First-principles data

Compound	Space group	Case	Method	Remark	Result	experimental value
ZrMn2Pd9	P4/mmm	-	PET-OMat-S (machine-learned potential)	-	lowest optical phonon at the zone centre (negative if imaginary) 72.61 cm⁻¹	-
hexagonal CaMnPH	P6₃mc, hexagonal	-	MS-B86bl	not the ground state; doubtful: it relaxed to a cell whose proportions differ from the given one's by over 8%	volume 18.3 Å³ per atom	-
cubic Na₃AuTe₂	I4₁32, cubic	under uniaxial strain of +3.6% in the [111] direction	mBEEF	-	calculated band gap 2.67 eV	-
monoclinic Zr₈Ir₅RhPd₂	Cm, monoclinic	in the unit cell of Zr₈Ir₅RhCo₂	HISS	-	calculated band gap 0.00 eV	-
orthorhombic Fe₂CoNiB₄	Amm2, orthorhombic	-1% isotropic strain within the (010) plane	PET-OMat-S (machine-learned potential)	-	energy relative to the unstrained cell 2.413 meV/atom; mean in-plane stress, positive in tension -4.948 GPa	-
SO2	Aea2	+0.8% uniaxial strain along [100]	r2SCAN+D3(BJ)	doubtful: two programs disagree under rev-vdW-DF2	volume 16.9 Å³ per atom	unstrained SO2 (Aea2): volume = 18.45 Å³/atom (143 K, diffraction)
rhombohedral LaPt₄CuGa₂	R3̄m, rhombohedral	-	PET-OMat-S (machine-learned potential)	-	volume 17.8 Å³ per atom	-
hexagonal Re₂GaC	P6₃/mmc, hexagonal	external pressure of 10 GPa	r²SCAN	-	lattice constant a 2.830 Å; lattice constant c 13.92 Å; density 15.62 g/cm³; mean distance to the nearest neighbour 2.266 Å; shortest distance from Ga to its first shell of neighbours 2.670 Å; longest distance from Ga to its first shell of neighbours 2.830 Å	-
monoclinic Al₄Se₃S₂	C2/m, monoclinic	-	r²SCAN	-	density 3.852 g/cm³; mean distance to the nearest neighbour 2.491 Å; lattice constant a 12.41 Å; lattice constant b 3.661 Å; lattice constant c 9.097 Å; β of the conventional cell 121.5 °	-
monoclinic NbCr₂Se₅S	Cm, monoclinic	uniaxial strain ∥ [010]: +1%, transverse dimensions constant	HSE	-	largest spin moment on one atom 3.042 μB	-
orthorhombic SrMnNiGe₂	F222, orthorhombic	chemically ordered, F222	HSE	doubtful: it includes the strain energy of another functional's geometry	formation energy -0.42 eV per atom	-
monoclinic K₂AgAsSeS₃	Cm, monoclinic	-	GGA-PBEsol	-	onset of strong absorption (10 per μm) 1.483 eV; reflectance at 589 nm 15.29 %; refractive index at 589 nm 2.148; extinction coefficient at 589 nm 0.484; refractive index at 193 nm 2.098; extinction coefficient at 193 nm 1.584	-
tetragonal HfSnO₄	I4̄m2, tetragonal	-	HSE	doubtful: it includes the strain energy of another functional's geometry	formation energy -2.69 eV per atom	-
tetragonal FePt₆Cu	P4/mmm, tetragonal	-	EAM (force field)	without LO-TO splitting	highest zone-center phonon frequency 202 cm⁻¹	-
tetragonal UCuP₂	I4/mmm, tetragonal	-	PET-OMat-S (machine-learned potential)	-	volume 16.4 Å³ per atom	-
MgHgS2	C2/c	-	MACE-MPA-0+D3(BJ) (machine-learned potential)	-	bulk modulus 41 GPa	-
tetragonal ordered Si₀.₅Sn₀.₅	P4₁22, tetragonal	[100], [001] shear strain component = +5.4%	r²SCAN	-	energy relative to the unstrained cell 11.46 meV/atom; shear stress 2.462 GPa	-
orthorhombic PdAuIn	Imma, orthorhombic	-	PET-OMat-S (machine-learned potential)	-	bulk modulus 89 GPa	-
rhombohedral ordered Cs₀.₅Rb₀.₅BrI₂	R3̄m, rhombohedral	-	GGA-PBEsol	-	mean electron effective mass 0.73 electron masses	-
HoMg2	Fd-3m	-	WC	-	net magnetic moment 1.17 μB per atom	-
tetragonal TaRuN	P4/nmm, tetragonal	-	MACE-MPA-0 (machine-learned potential)	doubtful: it relaxed to a cell whose proportions differ from the given one's by over 8%	shear modulus (Hill average) 78.86 GPa; Young's modulus (Hill average) 214.6 GPa; elastic constant C11 479.3 GPa; elastic constant C12 247.8 GPa; elastic constant C13 175.7 GPa; elastic constant C33 277.9 GPa	-
SnGe9Si2	P-4m2	-	HSE12s	-	calculated smallest direct gap 0.631 eV	-
cubic YGaO₃	Pm3̄m, cubic	-	HSE06+BSE	-	refractive index at 589 nm with excitons 2.263	-
tetragonal BaSb₇O₉	P4/mmm, tetragonal	-	GGA-PBEsol	-	lowest optical phonon at the zone centre (negative if imaginary) -282.6 cm⁻¹	-